Simulation summary

With DFT (PBE), we obtain for SnMoSe4 (tin molybdenum selenide) (space group P-3m1, #164) an electronic DOS in a window of about ±0.4 eV centered on the Fermi energy of 0.283 states/eV per atom. With DFT (PBEsol), we obtain for diniobium carbide (Nb2C) (space group P-3m1, #164) ((0001) plane strained biaxially by +1%, remaining dimensions unchanged) (remark: without LO-TO splitting) an ω_max(Γ) of 616 cm⁻¹. Experiment gives PbSe (Fm-3m) a volume of 28.67 Å³/atom (298 K, diffraction). Calculations on B1 lead selenide with PET-MAD-S 1.6 (machine-learned potential) yield a cell volume per atom of 29.6 Å^3/atom. Calculations on PdNi3Si4 (palladium nickel silicide) (space group Pm, #6) with PET-OMat-S (machine-learned potential) yield a G_H of 60.41 GPa and a polycrystalline Young's modulus (Hill) of 160.7 GPa. With MEAM (force field), we obtain for intermetallic MnFeNi2 (space group Pmmm, #47) (under biaxial strain of +1.5% in the (010) plane) an E_strained − E_unstrained of 3.244 meV per atom and a direction-averaged in-plane stress σ_ip (positive for tension) of 2.932 GPa. With DFT (PBE), we obtain for Na5YSe2S2 (space group P2_1, #4) (remark: doubtful: it includes the strain energy of another functional's geometry) a formation energy per atom of -1.29 eV atom⁻¹. With PBEsol+D3(BJ), we obtain for Cd3Se2Te (space group P3m1, #156) ((0001) plane strained biaxially by +3%, remaining dimensions unchanged) an E_strained − E_unstrained of 17.56 meV per atom and a direction-averaged in-plane stress σ_ip (positive for tension) of 3.178 GPa. Calculations on sinoite (disilicon dinitride oxide) with PET-OMAD-S (machine-learned potential) (remark: without LO-TO splitting) yield an ω_max(Γ) of 1055 cm⁻¹. Calculations on Mo3CrN4 (molybdenum chromium nitride) (space group C2/m, #12) (at p = 15 GPa) with DFT (PBEsol) yield a cell volume per atom of 9.0 Å^3/atom. Calculations on ordered Cd0.5Zn0.5S0.5Se0.5 (space group P3m1, #156) (under biaxial strain of +2% in the (0001) plane) with Stillinger-Weber (force field) (remark: without LO-TO splitting) yield an ω_max(Γ) of 411 cm⁻¹. As measured, InP (F-43m) has a formation enthalpy of -88.7 kJ/mol (298 K). With SevenNet-l3i5 (machine-learned potential), we obtain for InP (space group P63/mmc) a formation energy per atom of 0.05 eV atom⁻¹. Calculations on ordered LiTa0.5Nb0.5O3 (space group R-3, #148) with HSE03 yield a calculated lowest direct bandgap of 4.182 eV. Calculations on AgCuSn (space group P3m1) with DFT (PBE) yield a cell volume per atom of 19.0 Å^3/atom. With DFT (PBEsol), we obtain for monoclinic hafnium oxide a m_e* of 1.26 m_0. Calculations on Ni2OSI2 (space group Pmm2) (+2.4% shear strain between [010] and [001]) with rev-vdW-DF2 yield an electronic DOS in a window of about ±0.2 eV centered on the Fermi energy of 0.553 states/eV per atom, an E_strained − E_unstrained of 0.132 meV per atom and a τ of 0.082 GPa. Calculations on intermetallic MnCo2 (space group P-3m1, #164) with DFT (PBEsol) yield a formation energy per atom of 0.05 eV atom⁻¹. With rev-vdW-DF2, we obtain for ZrWO5 (zirconium tungsten oxide) (space group Pm, #6) ((001) plane strained biaxially by +2%, remaining dimensions unchanged) a m_e* of 0.70 m_0. Calculations on TaSbBr (space group R3m, #160) (at p = 1 GPa) with optB88-vdW yield a cell volume per atom of 23.8 Å^3/atom. With PBE+D3(BJ), we obtain for HfSSe (space group P2/m, #10) a formation energy per atom of -1.51 eV atom⁻¹. Calculations on TlInNP (space group R3m, #160) with DFT (PBEsol) (remark: doubtful) yield a mean Fermi speed of 3.965 10⁵ m/s. With DFT (r2SCAN), we obtain for GeSi5 (space group Imm2) (+1.2% shear strain between [100] and [001]) a mean nearest-neighbor separation of 2.358 Å, a shortest Ge–neighbor distance in the first coordination shell of 2.385 Å and a longest Ge bond length in the first coordination shell of 2.403 Å. Calculations on BAlP2 (space group P-4m2) with DFT (r2SCAN) yield a cell volume per atom of 15.9 Å^3/atom. With DFT (r2SCAN), we obtain for Zn3SSe2 (space group Immm, #71) an electronic DOS in a window of about ±0.2 eV centered on the Fermi energy of 0.173 states/eV per atom. With hybrid DFT (HSE06), we obtain for BiSbSe2Br2 (space group P2_1/m, #11) a calculated lowest direct bandgap of 2.110 eV. With WC, we obtain for YScAlN3 (yttrium scandium aluminum nitride) (space group P3m1, #156) a calculated lowest direct bandgap of 1.363 eV. Calculations on ordered Hf1.5Ti1.5C2 (space group P3m1, #156) (at p = 12 GPa) with PET-OMAD-S (machine-learned potential) yield a cell volume per atom of 12.7 Å^3/atom. Calculations on Si2C3 (space group R3m, #160) with DFT (LDA) yield a formation energy per atom of 0.42 eV atom⁻¹. With DFT (PBE), we obtain for intermetallic RbBi2 (space group Fd-3m, #227) (remark: doubtful) an electronic DOS in a window of about ±0.2 eV centered on the Fermi energy of 0.654 states/eV per atom. With DFT (LDA), we obtain for Cu2MnGaSe4 (copper manganese gallium selenide) (space group I-4, #82) (+0.5% axial strain in the [001] direction) a net spin moment of 0.50 μB per atom. With PET-OMAD-S (machine-learned potential), we obtain for ordered In0.8Al0.2P (space group R3m, #160) a bulk modulus B_0 of 69 GPa. With DFT (LDA), we obtain for intermetallic Co2NiIn (space group I4/mmm, #139) an electronic DOS in a window of about ±0.2 eV centered on the Fermi energy of 1.339 states/eV per atom, a mean Fermi speed of 2.201 10⁵ m/s, a spin polarization around the Fermi energy of -73.22 % and a highest spin moment of any atom of 1.340 μ_B. Calculations on ZrTaSi4 (zirconium tantalum silicide) (space group F222, #22) (same cell size and shape as TiTaSi4) with DFT (PBEsol) yield a mean nearest-neighbor separation of 2.529 Å and a mean Zr-site bond distance (CN = 14) of 2.829 Å.